DFT-r2SCAN gives ErPO₄ (erbium(III) phosphate) in I4₁/amd a bulk modulus B_0 of 162 GPa. Measurements on it find a bulk modulus of 168 GPa.
DFT-r2SCAN predicts that ordered Mg₀.₇₅Zn₀.₂₅S in Pmn2₁ has a volumetric mass density of 2.52 g/cc, a formation energy ΔE_cp relative to the most competing phases of 26 meV atom⁻¹ and a cohesive energy of 3.78 eV atom⁻¹.